Simulation summary

Task: estimate the DFT (PBEsol) result for a freestanding sheet of BiS3Sb.
Answer: computed smallest direct gap 1.165 eV

Q: What does DFT (PBE) give for corundum-type Mg4Ta2O9 [P-3c1]?
A: The computed smallest direct gap is 4.281 eV.

Task: estimate the GW (G0W0 from PBE) result for ordered In0.25Ga0.75P [P3m1].
Answer: computed smallest direct gap 1.634 eV

In experiments on unstrained Cd0.5Zn0.5Se (alloy, F-43m), the band gap is 2.1 eV (experimental value quoted from Adachi's 2009 compilation).
Q: What does B3PW91 give for ordered Cd0.5Zn0.5Se [P3m1] (+1% (0001) biaxial strain)?
A: The computed smallest direct gap is 1.919 eV.

Q: What does optB88-vdW give for ordered Sn0.5Ge0.5O2 [P2/c]?
A: The computed smallest direct gap is 1.766 eV.

Task: estimate the RPBE result for a freestanding sheet of HfSe2.
Answer: computed smallest direct gap 1.587 eV

As measured, unstrained AlAs (F-43m) has a smallest direct gap of 3.0 eV (approximate).
Q: What does LAK give for wurtzite AlAs (using the GaAs cell parameters)?
A: The computed smallest direct gap is 2.454 eV.

Task: estimate the DFT (PBEsol) result for GeIn2O7Si [Cm] (+1.5% [100] uniaxial strain).
Answer: computed smallest direct gap 2.407 eV

Measurements on PbSnO3 (Fd-3m) find a band gap of 2.8 eV (powder, UV-vis diffuse reflectance).
Q: What does revTPSS give for cubic perovskite PbSnO3 [Pm-3m]?
A: The computed smallest direct gap is 2.812 eV.

Task: estimate the hybrid DFT (HSE06) result for InN4Sc2Y [R-3m].
Answer: computed smallest direct gap 2.670 eV

Task: estimate the DFT (PBEsol) result for GeN8Si2Sn3 [Pm] (-2.4% (001) biaxial strain).
Answer: computed smallest direct gap 1.190 eV

Q: What does HSE03 give for a freestanding sheet of ordered MoSe0.5S1.5 (biaxial strain ε_∥ = +1.6%)?
A: The computed smallest direct gap is 1.968 eV.

Task: estimate the hybrid DFT (HSE06) result for a freestanding sheet of ordered W0.5Mo0.5Se2.
Answer: computed smallest direct gap 2.092 eV

Q: What does DFT (PBE) give for Cl4PbSn [R-3m] (-3.6% (11-20) biaxial strain)?
A: The computed smallest direct gap is 3.089 eV.

Task: estimate the HSE06@PBE result for Cs2Te3 [Cmc2_1].
Answer: computed smallest direct gap 1.159 eV

Q: What does r2SCAN+D3(BJ) give for a freestanding sheet of In2SSb2Te5 (using the Bi2Sb2STe5 cell parameters)?
A: The computed smallest direct gap is 0.963 eV.

Q: What does DFT (PBE) give for O3RuTi [R3c]?
A: The computed smallest direct gap is 0.319 eV.

Q: What does PBE+U give for O6SnSrTi2 [P4mm]?
A: The computed smallest direct gap is 2.211 eV.

Q: What does hybrid DFT (HSE06) give for Sc2Zn3Sb4 [P-43m] (at 1 GPa)?
A: The computed smallest direct gap is 1.629 eV.

Task: estimate the DFT (r2SCAN) result for AlGa2P3 [Cmc2_1] (Cmc21 ordered phase, 56% dissimilar pairs).
Answer: computed smallest direct gap 1.985 eV

Measurements on unstrained CsCl (Pm-3m) find a band gap of 8.3 eV.
Task: estimate the GLLB-SC result for α-CsCl [Pm-3m] (-1% biaxial strain in the (111) plane).
Answer: computed smallest direct gap 9.282 eV

Task: estimate the HSE06@PBE result for CaCdO8S2 [Amm2].
Answer: computed smallest direct gap 6.074 eV

Experiment gives FeSi (P213) a smallest direct gap of 0.07 eV (cubic FeSi (B20), single crystal, 7 K, spectroscopic ellipsometry).
Task: estimate the GW (G0W0 from PBE) result for ε-FeSi [P2_13] (remark: doubtful: the step to a band edge, which was taken from another method's bands, may not hold here).
Answer: computed smallest direct gap 0.213 eV

Task: estimate the HSEsol result for AlBiO6Sc2 [R3] (+1% (0001) biaxial strain).
Answer: computed smallest direct gap 3.799 eV